First-principles data

InGaTeS2 in Cmc21
functional: r2SCAN+D3(BJ)+SOC
energy relative to the composition-weighted average of InGaTe₃ and InGaS₃ in their Cmc21 forms: 5.822 meV per atom

Fe2GaV in Fm-3m
functional: r²SCAN
unit-cell parameter a: 5.663 Å
theoretical density: 8.498 g/cc
mean distance to the closest neighbouring atom: 2.452 Å
min. Ga–1NN distance: 2.452 Å
maximum first-shell Ga–neighbour separation r_max: 2.452 Å
lab value: a = 5.782 Å (L2_1)

tetragonal Pb₂SnTe₄Zn in P4mm, no. 99
functional: vdW-DF3-opt2
mean density of states in a window of roughly ±0.2 eV centred on EF: 0.195 states/eV per atom

triclinic ordered CdNSe₀.₅S₂.₅ in P1, no. 1
functional: vdW-DF-cx
calculated bandgap: 0.00 eV

Ag4Pd4Ge in I4/mmm
functional: MACE-MPA-0 (machine-learned potential)
formation energy from the elements: -0.09 eV/atom

Ta4CoSi in I422
functional: LDA
remark: without LO-TO splitting
ω_max(Γ): 434 cm⁻¹

cubic AlNbRh₂ in Fm3̄m, no. 225
functional: r²SCAN
remark: doubtful
frequency of the lowest Γ-point optical mode (negative values denote imaginary frequencies): -43.56 cm⁻¹

27R-SiC in R3m, +3% uniaxial strain along [1-100], other dimensions held
functional: MACE-MPA-0 (machine-learned potential)
remark: without LO-TO splitting
ω_max(Γ): 854 cm⁻¹
lab value: unstrained SiC (3-layer polytype, F-43m): highest zone-centre phonon 795 cm⁻¹ (Raman)

IrPTe in P213
functional: LDA
hole effective mass mh* harmonically averaged over directions: 0.341 m_e

orthorhombic PdSiY₂ in Amm2, no. 38
functional: HISS
mean density of states in a window of roughly ±0.2 eV centred on EF: 0.347 states/eV per atom
mean magnitude of the group velocity on the Fermi surface: 4.208 10⁵ m/s

TaCuGa2 in P4/mmm
functional: PBEsol
elastic tensor component C13: 113.3 GPa
elastic tensor component C33: 265.4 GPa
elastic tensor component C44: 86.44 GPa
Voigt-Reuss-Hill Poisson ratio ν_VRH: 0.283
vL (polycrystal): 4.936 km/s
shear sound speed (polycrystalline): 2.717 km/s

monoclinic BCs₃OS₂ in Pm, no. 6
functional: r²SCAN
volume per atom: 46.9 Å³ per atom

orthorhombic InNi₄Sc in Cmmm, no. 65
functional: r²SCAN
mean density of states in a window of roughly ±0.2 eV centred on EF: 0.740 states/eV per atom

trigonal Rb₂SnCl₆ (rubidium hexachlorostannate) in P3̄m1, no. 164
functional: LDA
remark: doubtful: it includes the strain energy of another functional's geometry
formation energy from the elements: -1.65 eV/atom
lab value: Rb2SnCl6 (Fm-3m): formation enthalpy -1529 kJ/mol, or -1.761 eV/atom (single crystal, 298 K)

orthorhombic As₂Hg in Fmmm, no. 69
functional: PBEsol
frequency of the lowest Γ-point optical mode (negative values denote imaginary frequencies): 15.31 cm⁻¹

trigonal Ag₂PbS₂ in P3̄m1, no. 164
functional: r²SCAN
hole effective mass mh* harmonically averaged over directions: 0.900 m_e
shear modulus (VRH average): 21.54 GPa
Young's modulus (Voigt–Reuss–Hill average): 58.19 GPa
elastic tensor component C11: 92.97 GPa
elastic tensor component C12: 51.66 GPa

orthorhombic ordered Sn₀.₁₂₅Ge₀.₂₅Si₀.₆₂₅ in Pmm2, no. 25
functional: HSE06
calculated bandgap: 0.89 eV

monoclinic ordered Ba₀.₂₅Ca₀.₇₅ZnGe in C2/m, no. 12
functional: PBEsol
mean density of states in a window of roughly ±0.4 eV centred on EF: 0.257 states/eV per atom
shear modulus (VRH average): 36.47 GPa
Young's modulus (Voigt–Reuss–Hill average): 88.63 GPa
max. Γ phonon freq. (computed cell): 235.1 cm⁻¹
energy relative to the composition-weighted average of BaZnGe and CaZnGe in their P63/mmc forms: 14.49 meV per atom
Voigt-Reuss-Hill Poisson ratio ν_VRH: 0.215

trigonal C₄HfNb₂Ta in P3m1, no. 156
functional: PBEsol
volume per atom: 13.3 Å³ per atom

PtRhCu2 in Fm-3m
functional: PBEsol
theoretical density: 13.71 g/cc
mean distance to the closest neighbouring atom: 2.557 Å
unit-cell parameter a: 5.906 Å
mean distance d_avg of the 8 nearest atoms from the Rh site: 2.557 Å

tetragonal AgLaSrY in P4mm, no. 99
functional: optPBE-vdW
volume per atom: 33.3 Å³ per atom

cubic HfInIr₂ in Fm3̄m, no. 225
functional: PBEsol
frequency of the lowest Γ-point optical mode (negative values denote imaginary frequencies): 101.1 cm⁻¹

orthorhombic Ag₃AuP₂Sb₂Sr₄ in Imm2, no. 44
functional: PBEsol
bulk modulus B: 56 GPa

Li3PSe4 in Pmn21, at 6 GPa
functional: r²SCAN
remark: without LO-TO splitting
ω_max(Γ): 488 cm⁻¹

orthorhombic Fe₃Ni in Pmmm, no. 47
functional: MACE-MPA-0 (machine-learned potential)
remark: doubtful: it relaxed to a cell whose proportions differ from the given one's by over 8%
frequency of the lowest Γ-point optical mode (negative values denote imaginary frequencies): 109.4 cm⁻¹

Hf3Zr2TiSn2 in Fmmm
functional: PET-OMat-S (machine-learned potential)
shear sound speed (polycrystalline): 1.726 km/s
Debye characteristic temperature from elastic data: 208.6 K

monoclinic ordered Zr₀.₅Ti₀.₅Te₂ in P2/m, no. 10, [001] axis strained uniaxially by -2%
functional: r2SCAN+D3(BJ)
remark: without LO-TO splitting
ω_max(Γ): 250 cm⁻¹

rhombohedral Cs₂O₃Sn₂ in R3̄m, no. 166
functional: PBEsol
Debye characteristic temperature from elastic data: 210.6 K

V5Pd in Cmmm
functional: PBEsol
vL (polycrystal): 6.419 km/s
shear sound speed (polycrystalline): 3.241 km/s
Debye characteristic temperature from elastic data: 458.4 K

tetragonal AgAsCu₂S₄ in I4̄2m, no. 121
functional: HISS
calculated bandgap: 2.20 eV

hexagonal BiK₂Na in P6₃/mmc, no. 194, biaxial ε∥ = -3%, (0001) plane
functional: r2SCAN+D3(BJ)-ATM
calculated direct band gap: 0.432 eV

CrB-type VB in Cmcm, -2.4% uniaxial strain along [010]
functional: HSE06
frequency of the lowest Γ-point optical mode (negative values denote imaginary frequencies): 256.5 cm⁻¹